DFT results

compound; space group; case; method; remark; mean atomic volume [Å^3/atom]; experimental value
SrIrIn₂; #63; -; DFT-r2SCAN; -; 24.3; -
Ba₄Hf₃ZrO₁₂; #123; -; LAK; -; 14.9; -
MgGaAlSeS₂Te; #1; -; PET-OMat-S+D3(BJ) (machine-learned potential); -; 24.7; -
Na₂LiI₃Br₆; #12; -; DFT-PBEsol; -; 34.5; -
In₃Ga; #221; -; DFT-PBEsol; -; 23.6; -
ZrTiW₂Si₂; #99; -; PET-MAD-S 1.6 (machine-learned potential); -; 16.4; -
Cs₂TlInTe₂; #6; 1/1 SL; SevenNet-0 (machine-learned potential); doubtful: it relaxed to a cell whose proportions differ from the given one's by over 8%; 50.2; -
W2ZrTiN4; P3m1; -; PET-OMAD-S (machine-learned potential); -; 10.2; -
InGa3As2Sb2; R3m; -3% biaxial strain in the (11-20) plane; PET-OMat-S (machine-learned potential); -; 27.4; -
Au₂AgSn; #119; -; MACE-MPA-0 (machine-learned potential); -; 19.6; -
alpha-V2O5; Pmmn; +3% biaxial strain in the (100) plane; DFT-PBEsol; -; 13.2; unstrained V2O5 (Pmmn): volume = 12.80 Å³/atom (292 K, diffraction)
NbOCl2Br; C2/m; at 4 GPa; HSE06+D3(BJ); -; 20.4; -
CdZnGe₂Sb₄; #82; -; PET-OMat-S (machine-learned potential); -; 31.2; -
TaNbWCu3; Pm; -; DFT-PBEsol; -; 14.2; -
Pd2B; I4/mcm; -; MS-B86bl; -; 11.6; Pd2B (Pnnm): volume = 12.47 Å³/atom (diffraction)
4H hexagonal Ag; -; -2% (0001) biaxial strain; EAM (force field); -; 16.7; unstrained Ag (P63/mmc): volume = 18.04 Å³/atom (diffraction)
Sr2SeH2; I4/mmm; -; DFT-r2SCAN; -; 20.3; -
NaLi3Be2TeS3; Cm; -; PET-MAD-S 1.6 (machine-learned potential); -; 18.4; -
NbMoSSe₃; #156; -; r2SCAN+D3(BJ); -; 20.6; -
Zr₂NbMo₅; #12; -; DFT-PBEsol; -; 16.7; -
rock-salt SnSe; Fm-3m; -; rVV10; -; 28.6; volume = 27.27 Å³/atom (diffraction)
Pd₃FeCu₂; #123; -; MS-B86bl; -; 13.4; -
cubic Zr₃N₄; -; -; DFT (LDA); -; 10.6; volume = 10.94 Å³/atom (diffraction)
La₃MoO₆; #148; -; DFT-HSE06; not the ground state; 16.3; -
Ca₄Cu₂SbAsBi₂; #8; -; DFT-r2SCAN; -; 26.8; -
InGa3Al2Sb6; Cm; -; PET-OMAD-S (machine-learned potential); -; 29.7; -
MoSeTe; #186; -; DFT (LDA); -; 21.7; -
Ga6P3As2Sb; P3m1; -; DFT (LDA); -; 22.0; -
MgCu₂Se₂; #164; -; SevenNet-0 (machine-learned potential); -; 18.1; -
CaLaCu₂As₂; #164; -; DFT-PBEsol; -; 20.1; -
Hf₂SnSSe₅; #8; [010] axis strained uniaxially by +3%; r2SCAN+D3(BJ); -; 25.9; -
Au₄CuGaAs; #123; -; DFT-HSE06; doubtful: it relaxed to a cell whose proportions differ from the given one's by over 8%; 17.7; -